DFT results

## tetragonal GdBi3O6 (P-4, #81)
HSE results
calculated least direct gap: 3.45 eV

## hexagonal MgAl2Te4 (P63mc, #186)
HSE results
calculated least direct gap: 1.38 eV

## monoclinic TlSr2MnMoReO12 (C2/c, #15)
HSE results
calculated least direct gap: 2.04 eV

## monoclinic Hg2Ta2O7 (C2/c, #15)
HSE results
calculated least direct gap: 2.82 eV
calculated band gap with spin-orbit coupling: 2.73 eV
density: 10.14 g/cm³
energy above competing phases: 27 meV/atom
measured: Hg2Ta2O7 (Fd-3m): band gap 1.8 eV (n-type electrode)

## Ge6AsN7 (P31c)
HSE results
calculated least direct gap: 2.77 eV
calculated band gap with spin-orbit coupling: 2.74 eV
density: 5.53 g/cm³
energy above competing phases: 121 meV/atom

## monoclinic HfZrN2IBr (P2, #3)
HSE results
calculated least direct gap: 2.94 eV

## DyBO3 (C2/c)
HSE results
remark: 4f levels left out
calculated least direct gap: 7.27 eV

## quadruple perovskite BiMn7O12 (C2/m, #12)
HSE results
calculated least direct gap: 1.60 eV
density: 6.28 g/cm³
energy above competing phases: 54 meV/atom

## monoclinic BaPt4P6 (C2/c, #15)
HSE results
calculated least direct gap: 1.14 eV
calculated band gap with spin-orbit coupling: 1.04 eV

## triclinic Mg2PtO4 (P1, #1)
HSE results
calculated least direct gap: 2.75 eV
calculated band gap with spin-orbit coupling: 2.72 eV

## rhombohedral CaTh(BO3)2 (R-3, #148)
HSE results
calculated least direct gap: 6.81 eV
calculated band gap with spin-orbit coupling: 6.76 eV

## monoclinic Cs3La2AuS4 (P21/m, #11)
r2SCANh results
calculated least direct gap: 1.54 eV
calculated band gap with spin-orbit coupling: 1.52 eV
density: 4.78 g/cm³
energy above competing phases: 26 meV/atom

## trigonal In2WO6 (P321, #150)
HSE results
calculated least direct gap: 4.28 eV
density: 7.68 g/cm³
energy above competing phases: 38 meV/atom

## orthorhombic ordered BeTe0.25Se0.75 (Pmn21, #31)
HSE results
calculated least direct gap: 3.69 eV
calculated band gap with spin-orbit coupling: 3.49 eV

## orthorhombic Ba3Y2O6 (Cmce, #64)
HSE results
calculated least direct gap: 4.03 eV

## Cs4GeTe4 (P-43n)
HSE results
calculated least direct gap: 2.38 eV
calculated band gap with spin-orbit coupling: 2.23 eV

## orthorhombic MoO3 (Fdd2, #43)
HSE results
calculated least direct gap: 4.48 eV
measured: MoO3 (orthorhombic alpha-MoO3, Pnma): smallest direct gap 3.2 eV (nanostructure, diffuse reflectance spectroscopy)

## Mg2P3Br (C2/c)
HSE results
calculated least direct gap: 2.53 eV
calculated band gap with spin-orbit coupling: 2.45 eV

## Al4SnTe4 (I-4)
r²SCAN results
calculated least direct gap: 2.19 eV

## tetragonal ordered AlSb0.5P0.5 (I-42d, #122)
HSE results
calculated least direct gap: 1.80 eV
calculated band gap with spin-orbit coupling: 1.70 eV

## orthorhombic Cs2Cu3GaS4 (Ibam, #72)
HSE results
calculated least direct gap: 2.77 eV
calculated band gap with spin-orbit coupling: 2.76 eV

## Y2MgB4O10 (P21/c)
HSE results
calculated least direct gap: 7.03 eV

## SrCuSF (P4/nmm)
HSEsol results
calculated least direct gap: 2.90 eV
density: 5.14 g/cm³
energy above competing phases: -23 meV/atom
measured: band gap 3.1 eV

## TiO2-OI (Pbca, #61)
HSE results
calculated least direct gap: 3.62 eV
measured: band gap 3.2 eV (brookite)